Q: What does revPBE+D3 give for chalcopyrite copper indium sulfide in I-42d?
A: The E_f is -0.46 eV atom⁻¹.
Experiment gives it a formation enthalpy of -222 kJ/mol (give or take 0.034, from 902 to 1,110 K, by Knudsen-cell mass spectrometry).

Task: estimate the r²SCAN+D4 result for Ag2KPS4 in I-42m.
Answer: E_f -0.59 eV atom⁻¹